First-principles data

[MACE-MPA-0 (machine-learned potential)] CaEuPBr (space group P2/m): atomic volume = 28.9 A^3/atom
[PBEsol] CuAg2AsS4 (space group C2): atomic volume = 20.3 A^3/atom
[PBEsol] Cd3Y4Ag (space group P4/mmm): atomic volume = 24.5 A^3/atom
[vdW-DF-C09] Li2AgAsS4 (space group I-42m): atomic volume = 20.8 A^3/atom
[LDA] TaCl3Br (space group C2/m) (remark: doubtful: it relaxed to a cell whose proportions differ from the given one's by over 8%): atomic volume = 22.3 A^3/atom
[PBEsol] Ca2LaYAg2Te6 (space group C2/m): atomic volume = 29.3 A^3/atom
[HSE06+D3] Bi2SSeI2 (space group Pm): atomic volume = 36.2 A^3/atom
[PBEsol] Nb2V3Tl (space group Amm2): atomic volume = 16.0 A^3/atom
[r2SCAN] YTi3O6 (space group R3): atomic volume = 11.2 A^3/atom
[r2SCAN] BaYSe2H (space group P4/mmm): atomic volume = 26.5 A^3/atom
[MACE-MPA-0 (machine-learned potential)] CoNi3 (space group C2/m): atomic volume = 10.9 A^3/atom
[r2SCAN+rVV10] YFeF6 (space group Fm-3m): atomic volume = 17.2 A^3/atom
[r2SCAN] Hf2Ag5Au3 (space group Amm2): atomic volume = 18.2 A^3/atom
[r2SCAN] Hf4ZrC5 (space group I4/mmm): atomic volume = 12.6 A^3/atom
[PET-MAD-S 1.6 (machine-learned potential)] bct Sn (space group I4/mmm): atomic volume = 27.0 A^3/atom [lab value: volume 29.51 Å³/atom (diffraction)]
[r2SCAN] Cd2Hg8SeS3Te6 (space group Pm): atomic volume = 32.0 A^3/atom
[MACE-MPA-0 (machine-learned potential)] BaNCOI (space group Pnma): atomic volume = 25.6 A^3/atom [lab value: volume 23.53 Å³/atom (298 K, diffraction)]
[rigid-ion Morse (force field)] Ba3SrCa2O6 (space group P-62m): atomic volume = 17.5 A^3/atom
[HSE06] Ra2Sn (space group Fm-3m): atomic volume = 54.1 A^3/atom
[PET-OMAD-S (machine-learned potential)] Ta3Nb3Pt2 (space group R32): atomic volume = 16.9 A^3/atom
[PET-OMat-S (machine-learned potential)] WRu3Si2 (space group P4/mmm): atomic volume = 13.4 A^3/atom
[r2SCAN] PrMnGe (space group P4/nmm) (remark: doubtful): atomic volume = 22.7 A^3/atom
[PBEsol] Ti2Co2Cu (space group P4/mbm): atomic volume = 12.7 A^3/atom
[PBEsol] TaAlCu4 (space group F-43m): atomic volume = 13.0 A^3/atom